Computed values

r2SCAN+rVV10 run on BaOsAsO6 (P312, #149) (remark: not the ground state) finished: largest local magnetic moment (spin contribution) = 1.567 Bohr magnetons
PBEsol run on Pb3CdTe3S (Pmmm) finished: formation energy from the elements = -0.36 eV atom⁻¹
rVV10 run on CuAu-ordered copper aluminum diselenide finished: cell volume per atom = 21.9 Å3/atom [expt.: CuAlSe2 (I-42d): volume = 21.54 Å³/atom (diffraction)]
TASK run on PoGa2S4 (I4/m, #87) (remark: doubtful) finished: hole effective mass (harmonic mean over directions) = 1.158 mₑ
PET-OMat-S (machine-learned potential) run on V2IrC (R3m, #160) finished: cell volume per atom = 11.6 Å3/atom
HSE06 run on Rb4K4Se3S (Pm, #6) finished: ρ_calc = 2.978 g cm⁻³, average nearest-neighbor distance = 3.302 angstrom, lattice parameter a = 8.525 angstrom, unit-cell edge length b = 5.130 angstrom, unit-cell parameter c = 9.783 angstrom, conventional unit cell angle β = 90.38 °
PBEsol run on delafossite CuGaO2 (R-3m), -0.5% biaxial strain in the (10-10) plane finished: theoretical E_g = 0.98 eV [expt.: unstrained CuGaO2 (R-3m): band gap = 2.55 eV (powder, optical absorption)]
mBJ run on Ag2GeS3 (Cmc21) finished: theoretical minimum vertical band gap = 1.592 eV [expt.: smallest direct gap = 2.13 eV (powder, UV-vis diffuse reflectance)]
HSE06 run on Ni2AuGa (P4/mmm), +2.4% biaxial strain in the (001) plane, other dimensions held finished: theoretical E_g = 0.00 eV
PBEsol run on Cd2SeS (P-4m2), 3 + 3 superlattice finished: cell volume per atom = 26.4 Å3/atom
PBEsol run on Pb3SnSe2Te2 (R3m, #160) finished: ρ_calc = 7.916 g cm⁻³, average nearest-neighbor distance = 3.073 angstrom, lattice parameter a = 4.407 angstrom, unit-cell parameter c = 43.16 angstrom, mean distance d_avg of the 6 nearest atoms from the Sn site = 3.069 angstrom
SOGGA11 run on SnHg3ZnTe5 (R3m) finished: formation energy from the elements = -0.24 eV atom⁻¹
SevenNet-0 (machine-learned potential) run on AlGeP (R3m) finished: B_0 = 75 GPa
rVV10 run on W3MoSe8 (P-6m2, #187), +1.2% (0001) biaxial strain finished: strain energy per atom = 3.816 meV per atom, mean biaxial stress (tension positive) = 2.340 GPa
HSEsol run on NiAlGe (F-43m) finished: mean density of states in a window of roughly ±0.2 eV centred on E_F = 0.266 states/eV per atom, average Fermi velocity = 11.33 10⁵ m/s
HSE06 run on FrBa2F5 (I4/mmm, #139), in the unit cell of FrPb2F5 finished: theoretical minimum vertical band gap = 7.705 eV
PBEsol run on MgY2SnN4 (I-42m) finished: static k value = 11.3
LDA run on KBiSe2 (R3m, #160), at a pressure of 6 GPa finished: cell volume per atom = 25.6 Å3/atom [expt.: KBiSe2 (R-3m) at ambient pressure: volume = 30.22 Å³/atom (298 K, diffraction)]
GFN1-xTB (tight binding) run on B2NP (I-42d), -3.6% biaxial strain in the (001) plane, other dimensions held finished: strain energy per atom = 45.31 meV per atom, mean biaxial stress (tension positive) = -25.09 GPa
r2SCAN run on Ti3Co2Cu (P4/mmm, #123), (001)-plane biaxial strain: +3%, cell clamped out of plane (remark: doubtful) finished: min. optical phonon freq. at Γ (imag. as negative) = 106.6 cm^-1
r2SCAN+SOC run on VPtGe (P2_1/m, #11), +4.5% (100) biaxial strain finished: mean density of states in a window of roughly ±0.2 eV centred on E_F = 0.582 states/eV per atom
r2SCAN run on Al5NP3As (Imm2) finished: ρ_calc = 2.860 g cm⁻³, average nearest-neighbor distance = 2.260 angstrom, lattice parameter a = 3.764 angstrom, unit-cell edge length b = 3.764 angstrom, unit-cell parameter c = 25.96 angstrom, mean distance d_avg of the 4 nearest atoms from the Al site = 2.297 angstrom
r2SCAN run on D022 TaNi3 (I4/mmm, #139), -2.4% (100) biaxial strain finished: unit-cell parameter c = 7.236 angstrom, ρ_calc = 12.60 g cm⁻³, average nearest-neighbor distance = 2.520 angstrom, minimum first-shell coordination distance d_min of Ni = 2.518 angstrom, distance from nickel to the furthest atom in its first coordination sphere = 2.592 angstrom, lattice strain perpendicular to the (100) planes = 2.839 % [expt.: unstrained TaNi3 (I4/mmm): a = 3.627, c = 7.455 Å (diffraction)]
HISS run on SnGe5N8 (F-43m, #216), (001)-plane biaxial strain: +1.6%, cell clamped out of plane finished: theoretical E_g = 3.44 eV
LDA run on RuCuAl4 (P4/mcc, #124) finished: mean density of states in a window of roughly ±0.4 eV centred on E_F = 0.542 states/eV per atom
PBEsol run on MgAgAl (Cmcm, #63) finished: min. optical phonon freq. at Γ (imag. as negative) = 47.99 cm^-1, electron-phonon interaction constant lambda = 0.418, electron mean free path at 300 K = 12.02 nm
r2SCAN+SOC run on As2S2Te (R3m, #160) finished: hole effective mass (harmonic mean over directions) = 0.446 mₑ
PBEsol run on CeSnO4 (P4/mmm), -1.5% biaxial strain in the (001) plane finished: cell volume per atom = 11.9 Å3/atom
MVS run on Cd2Cu4S3Se3 (P3m1, #156) finished: theoretical E_g = 0.00 eV
PBEsol run on Sr2SF2 (I4/mmm, #139) finished: Hill-averaged shear modulus G_H = 21.46 GPa, polycrystalline Young's modulus (Hill) = 57.30 GPa, C11 = 123.4 GPa, C12 = 20.69 GPa, C13 = 29.28 GPa, C33 = 115.6 GPa
GFN1-xTB (tight binding) run on RePd8 (I4/mmm, #139) finished: C44 = 39.89 GPa, Poisson's ratio ν_H in the Hill approximation = 0.395, v_L (polycrystal) = 3.928 km/s, polycrystalline transverse sound velocity = 1.637 km/s, Debye characteristic temperature from elastic data = 219.2 K
OFR2 run on Pb2TeSe6 (C2/m, #12) (remark: doubtful: it includes the strain energy of another functional's geometry) finished: formation energy from the elements = -0.17 eV atom⁻¹